Computed values

1. Mg₄As₂Se [No. 123]: PBE+D4 (remark: doubtful: it includes the strain energy of another functional's geometry) heat of formation -0.51 eV/atom
2. TlSe [No. 194], (0001) biaxial strain, ε = +1%: DFT-r2SCAN mean atomic volume 33.6 Å³/atom; vs lab value: unstrained TlSe (I4/mcm): volume = 28.02 Å³/atom (diffraction)
3. Al₃InP₄ [No. 215], (001) biaxial strain, ε = +0.5%: DFT-PBEsol mean atomic volume 21.7 Å³/atom
4. Co4Hf4Ge7 [I4/mmm], +1% biaxial strain in the (001) plane: DFT-PBE relative change in the (001) interplanar spacing -0.501 %